fluorite-type AuGa2, +3% equibiaxial strain in (001) / PBEsol / density: 9.732 g/cm³ / mean distance to the nearest neighbour: 2.654 Å / shortest distance from Au to its first shell of neighbours: 2.654 Å / longest distance from Au to its first shell of neighbours: 2.654 Å / strain normal to the (001) plane: -3.966 %
hexagonal sodium antimonide (P63/mmc) / r2SCAN / density: 2.728 g/cm³ / mean distance to the nearest neighbour: 3.112 Å / lattice constant a: 5.319 Å / lattice constant c: 9.478 Å / mean distance from the Na site to its first shell of neighbours: 3.380 Å [experiment: density 2.69 g/cm³ (X-ray density), a = 5.366 Å]